{"compound": "MoP2", "space_group": "#12", "method": "PET-OMAD-S (machine-learned potential)", "shear modulus (VRH average) [GPa]": 105.5, "Young's modulus (Voigt–Reuss–Hill average) [GPa]": 264.5, "Hill-averaged Poisson ratio": 0.254, "longitudinal sound velocity vl (polycrystalline) [km/s]": 7.239, "aggregate shear-wave velocity VS [km/s]": 4.157, "Debye temperature ΘD from the average sound velocity [K]": 566.0}
{"compound": "La2YScO6", "space_group": "Cm", "method": "r²SCAN", "conduction-band effective mass [m_0]": 1.82}
{"compound": "TaMo3S5Se3", "space_group": "P3m1", "method": "LDA", "remark": "doubtful", "largest atomic spin magnetic moment [μB]": 0.004}
{"compound": "Ni2GaAs", "space_group": "#31", "system": "(100) slab, t_film = 5.1 Å", "method": "PBEsol", "E_surf [J m⁻²]": 1.57}
{"compound": "KAlF4", "system": "slab cut parallel to the (100) plane, around 7 Å in thickness, indices relative to the ordered structure's axes, outermost F exchanged for H", "method": "r²SCAN", "IP [eV]": 7.45}
{"compound": "thortveitite-type Cd2As2O7", "system": "(110) slab, t_film = 16.4 Å", "method": "LDA", "electron affinity χ [eV]": 5.83}
{"compound": "2H-WS2", "method": "PBE0@PBE", "remark": "doubtful: the step to a band edge, which was taken from another method's bands, may not hold here", "theoretical largest spacing between adjacent energy levels near the Fermi level [eV]": 2.185, "theoretical electronic gap between occupied and empty levels [eV]": 2.185, "experiment": "band gap = 1.4 eV (bulk, indirect)"}
{"compound": "ordered Zr0.5Ti0.5GeSi", "space_group": "#5", "system": "(100) slab, t_film = 8.8 Å", "method": "PET-OMAD-S (machine-learned potential)", "E_surf [J m⁻²]": 1.60}
{"compound": "Ti2NbAl3", "space_group": "P-3m1", "system": "(10-10) surface, 11.7 Å film", "method": "PBEsol", "E_surf [J m⁻²]": 2.08}
{"compound": "Li2SnN2", "space_group": "#164", "system": "(10-11) slab, t_film = 10.1 Å", "method": "PBE0@PBE", "IP [eV]": 4.90}
{"compound": "CoAl2", "space_group": "#164", "method": "EAM (force field)", "atomic volume [Å^3/atom]": 13.4}
{"compound": "GaAlAsSb", "space_group": "P3m1", "system": "(11-20) surface, 4.2 Å film", "method": "PBE+D3(BJ)", "E_surf [J m⁻²]": 0.61}
{"compound": "Nb6AlIr", "space_group": "#200", "method": "PET-OMat-S (machine-learned potential)", "ΔEf [eV/atom]": -0.32}
{"compound": "hcp Cu", "space_group": "#194", "system": "Zn at a substitutional site, 2.78% Zn doping, -1.2% biaxial strain in the (0001) plane", "method": "PBEsol", "N(E) within ~0.4 eV of EF [states/eV per atom]": 0.313}
{"compound": "Al6P4SbAs", "space_group": "#8", "method": "PBE", "remark": "doubtful: it includes the strain energy of another functional's geometry", "ΔEf [eV/atom]": -0.50}
{"compound": "Ca4Mg3PbGe4", "space_group": "#215", "method": "PBE", "N(E) within ~0.4 eV of EF [states/eV per atom]": 0.286, "shear modulus (VRH average) [GPa]": 11.22, "Young's modulus (Voigt–Reuss–Hill average) [GPa]": 30.52, "largest normal-mode wavenumber at the simulation cell's Brillouin-zone center [cm^-1]": 230.2, "ΔH_mix relative to CaMgGe (F-43m) and CaPbGe (F-43m) [meV/atom]": 18.49}
{"compound": "Bi8O8Te3Se", "space_group": "C2/m", "method": "r2SCAN+D4", "ΔEf [eV/atom]": -1.02}
{"compound": "InGaAlN3", "space_group": "#156", "system": "Si replacing Al, 1/4 substitution", "method": "revPBE+D3(BJ)", "remark": "doubtful: it includes the strain energy of another functional's geometry", "substitution energy E_sub [eV]": 1.58}
{"compound": "Ruddlesden-Popper Sr2MnO4", "method": "TPSS", "largest atomic spin magnetic moment [μB]": 2.529, "experiment": "ordered moment = 2.42 μB (K2NiF4 type, for Mn, along c, neutron diffraction)"}
{"compound": "Ga6PAs5", "space_group": "#156", "system": "neutral antisite P on the As sublattice (site 1 of 5), relative to the pure elements, supercell of 36 atoms", "method": "PBEsol+D3(BJ)", "energy of formation [eV]": -0.15}
{"compound": "RuNiCu", "space_group": "#107", "system": "(110) slab, t_film = 5.5 Å", "method": "PBE", "E_surf [J m⁻²]": 2.22}
{"compound": "monoclinic GaTe", "space_group": "#12", "system": "freestanding sheet, 2-layer slab", "method": "PBE+D3(BJ)", "IP [eV]": 4.91, "experiment": "GaTe (C2/m): ionisation energy = 4.95 eV"}
{"compound": "Ca2Ta2O7", "space_group": "Fd-3m", "method": "SevenNet-0 (machine-learned potential)", "atomic volume [Å^3/atom]": 13.3, "experiment": "volume = 12.67 Å³/atom (diffraction)"}
{"compound": "HfTi3O8", "space_group": "C222", "system": "S substituting for O (site 1 of 3), 1 in 24", "method": "BLYP", "remark": "doubtful: it includes the strain energy of another functional's geometry", "substitution energy E_sub [eV]": 4.17}